Computed values

Compound	Symmetry	System	observed	Functional	Remark	Result
HfSb	P213	neutral Sb-site vacancy (V_Sb), Sb-rich regime	-	r2SCAN	-	formation enthalpy 2.79 eV
cobalt metaborate	C2/c	(100) surface plane, B termination above 2 O	-	r²SCAN+U	-	surface energy per unit area 0.42 J/m²
magnesium monoxide	-	complex formed by an O-site vacancy and a Sc substitutional on Mg (V_O–Sc_Mg)	-	r2SCAN	-	relative energy of the most stable configuration found at 3.64 Å separation (q = +3, closest pair set to zero) -0.56 eV; relative energy of the most stable configuration found at 4.7 Å separation (q = +3, closest pair set to zero) -0.64 eV
Cs3Tb2DyS6	C2/m	Tb-site vacancy (V_Tb)	-	r²SCAN+rVV10 with HSE06 band edges	further charges may be stable	number of unpaired non-4f electrons (q = +3) 0.00; number of unpaired non-4f electrons (q = +1) 0.00; number of unpaired non-4f electrons (q = -2) 1; number of unpaired non-4f electrons (q = -3) 0.00
Mo0.5W0.5Se2	P63/mmc	chemically disordered alloy	Mo0.5W0.5Se2 (monolayer, P63/mmc): optical gap 1.65 eV (monolayer, 12 K, photoluminescence)	HSE06	-	computed band gap 1.44 eV
VCr2Ga	Ama2	(100) surface plane, a half layer of Cr termination above VCrGa, pattern: 2 of 2 that end so	-	r2SCAN	-	workfunction 4.18 eV
YRu2Ge2	I4/mmm	(103) surface plane, Ru termination above Ge	-	r2SCAN	-	workfunction 4.25 eV
Pb3P2S8	P213	(100) surface, ending in S (out of 3 S) over S, Pb, 2 S (out of 3 S) and P, from the bulk band edges	-	HSE06	-	ionization energy 6.47 eV